When Ca2Fe7AsP3 [Pmn2_1, no. 31] is calculated with PBE, the maximum atom-resolved spin moment is 2.290 Bohr magnetons.

We ran PBE+U on EuMgF4 [Cmcm, no. 63] and found that its maximum atom-resolved spin moment is 6.740 Bohr magnetons.

When Sr3VO4F [I4/mcm, no. 140] is calculated with r²SCAN, the maximum atom-resolved spin moment is 1.740 Bohr magnetons.

When Pb2TiMnO6 [P4/mmm, no. 123] ((001) in-plane biaxial strain of +2%, no out-of-plane cell relaxation) is calculated with PBE, the maximum atom-resolved spin moment is 2.799 Bohr magnetons, the energy relative to the unstrained structure is 10.23 meV atom⁻¹ and the mean in-plane stress σ_∥ (positive = tensile) is 6.782 GPa.

We ran PBE+U on ZnCrMnO4 [C2/c, no. 15] and found that its maximum atom-resolved spin moment is 3.870 Bohr magnetons.

When KMoIn2F6 [Fm-3m, no. 225] is calculated with rev-vdW-DF2, the maximum atom-resolved spin moment is 2.570 Bohr magnetons.

We ran HSEsol on FeCl2 [C2/m, no. 12] (with the lattice vectors of MnCl2) and found that its maximum atom-resolved spin moment is 3.638 Bohr magnetons. When unstrained FeCl2 (hexagonal, R-3m) is measured, the ordered moment is 4.4 μB (for Fe, neutron diffraction).

When La2FeAlO6 [P4/mmm, no. 123] is calculated with r²SCAN (remark: doubtful), the maximum atom-resolved spin moment is 3.926 Bohr magnetons.

We ran PBE on Mn2SeTe [R-3m, no. 166] (shear strain of +1.2% between the [11-20] and [1-100] directions) and found that its maximum atom-resolved spin moment is 4.131 Bohr magnetons.

When Mn4SeTe3 [P4mm, no. 99] is calculated with LDA, the maximum atom-resolved spin moment is 3.924 Bohr magnetons.

When LiMnRhF6 [P42nm] is calculated with r²SCAN, the maximum atom-resolved spin moment is 4.590 Bohr magnetons.

We ran r²SCAN on a sheet of MnI2 and found that its maximum atom-resolved spin moment is 4.491 Bohr magnetons.

We ran PBE+U on Li3Mn5Tl4O12 [C2/m, no. 12] and found that its maximum atom-resolved spin moment is 4.580 Bohr magnetons.

We ran PBEsol on RbCuMnS2 [I-4m2, no. 119] ((001) in-plane biaxial strain of -4.5%, no out-of-plane cell relaxation) and found that its maximum atom-resolved spin moment is 3.934 Bohr magnetons.

When paraelectric hexagonal YMnO3 is calculated with LDA, the maximum atom-resolved spin moment is 3.926 Bohr magnetons. Measurements on YMnO3 (hexagonal P6_3cm, P63cm) find an ordered moment of 3 μB (for Mn, approximate value, below Neel temperature, neutron diffraction).

When BaNiF4 [Cmc21] (+1.5% uniaxial strain along [100]) is calculated with PBEsol, the maximum atom-resolved spin moment is 1.682 Bohr magnetons, the energy relative to the unstrained structure is 0.895 meV atom⁻¹ and the axial stress under uniaxial loading (tensile positive) is 1.438 GPa. In the lab, unstrained BaNiF4 (Cmc21) shows an ordered moment of 2 μB (for Ni, approximate; moments along b axis).

We ran PBEsol on Cs4CdNi3F12 [R-3m] and found that its maximum atom-resolved spin moment is 1.672 Bohr magnetons.

We ran LAK on MnWSb2 [P-3m1, no. 164] (at a pressure of 4.5 GPa) and found that its maximum atom-resolved spin moment is 3.497 Bohr magnetons.

We ran PBE+U on Cr4V2O13 [Fmmm] and found that its maximum atom-resolved spin moment is 2.430 Bohr magnetons.

When cubic CuRh2O4 is calculated with PW91+U, the maximum atom-resolved spin moment is 0.203 Bohr magnetons. In experiments on CuRh2O4 (tetragonally distorted spinel, I41/amd), the ordered moment is 0.56 μB (powder, for Cu, 4 K, neutron scattering).

When NbZrVN3 [Fmm2, no. 42] is calculated with HSE06, the maximum atom-resolved spin moment is 1.729 Bohr magnetons.

When K2Co2P2O9 [P-1] is calculated with r²SCAN, the maximum atom-resolved spin moment is 2.900 Bohr magnetons.

When Li3Co2AgO6 [C2/m] is calculated with PBEsol, the maximum atom-resolved spin moment is 0.124 Bohr magnetons.

When RbPCrO4 [Pna2_1, no. 33] is calculated with r²SCAN, the maximum atom-resolved spin moment is 3.700 Bohr magnetons.